Calculated properties

V5Ni (P63/mmc), on the lattice of Ta5Ni by BLYP => theoretical band gap 0.00 eV
HfNb3In2 (P1, #1) by HSE06 => theoretical band gap 0.00 eV
Sc2AuIn (P4/mmm, #123) by HSE06 => theoretical band gap 0.00 eV
FrK2Ag3Sb2 (R-3m) by HSE06 => theoretical band gap 1.62 eV
Cd2Hg2SeTe3 (Ima2, #46) by PBEsol => theoretical band gap 0.00 eV
ScSb3Se4Te2 (Cm, #8), -2% [010] uniaxial strain by revPBE0 => theoretical band gap 1.53 eV
Ba2LaSbO6 (R-3, #148), (0001) in-plane biaxial strain of -0.5% by HSE06@PBE => theoretical band gap 5.98 eV
AcInOS2 (P4/nmm, #129) by PBEsol => theoretical band gap 1.21 eV
Ti5Si3 (P63/mcm) by HSE06 => theoretical band gap 0.00 eV; vs measured: band gap = 0 eV (metallic, no gap)
MgHgSe2 (Cm, #8) by r2SCAN => theoretical band gap 0.64 eV
NiRuCu3 (Imm2, #44), [010]–[100] shear strain: +2.25% by HSE06 => theoretical band gap 0.00 eV
Cu4Al2InBS8 (C2, #5), (001) in-plane biaxial strain of +0.5% by HSE06 => theoretical band gap 2.66 eV
Mg3ZnPb2S4Se2 (P1, #1), (001) in-plane biaxial strain of -0.75% by HSE06 => theoretical band gap 2.52 eV
ZrPt2S6 (C2/m, #12) by HSE06+D3 => theoretical band gap 1.86 eV
FeS (P-6m2, #187), at 3 GPa by HSE06 (remark: not the ground state) => theoretical band gap 0.00 eV; vs measured: FeS (phase not stated) at ambient pressure: band gap = 0.1 eV
SbNS2Cl6 (Immm, #71), at 2 GPa by DD-RSH-CAM => theoretical band gap 3.48 eV
CdHgS2 (P21, #4) by B3LYP => theoretical band gap 1.53 eV
LiOsF6 (R-3) by GW (G0W0 from HSE06) => theoretical band gap 6.22 eV
C2N2Te2 (P212121, #19), at 4 GPa by RS-DDH => theoretical band gap 3.03 eV
SnTaO3 (C2, #5), (100) in-plane biaxial strain of -0.8% by HSE06 => theoretical band gap 0.18 eV
tetragonal SrTiO3 (I4/mcm, #140), (001) in-plane biaxial strain of -2% by LAK => theoretical band gap 2.74 eV; vs measured: unstrained SrTiO3 (perovskite, I4/mcm): band gap = 3.22 eV (single crystal, 8 K, photoluminescence)
Sr3Mg2Ag2As4 (P-3m1, #164) by HSE06 => theoretical band gap 0.79 eV
TlHBr2 (I4/mcm, #140), [110]–[001] shear strain: +3% by LDA => theoretical band gap 2.41 eV
WSeTe (P63mc, #186), in the ReSeTe lattice by rev-vdW-DF2 (remark: doubtful: it relaxed to a cell whose proportions differ from the given one's by over 8%) => theoretical band gap 0.75 eV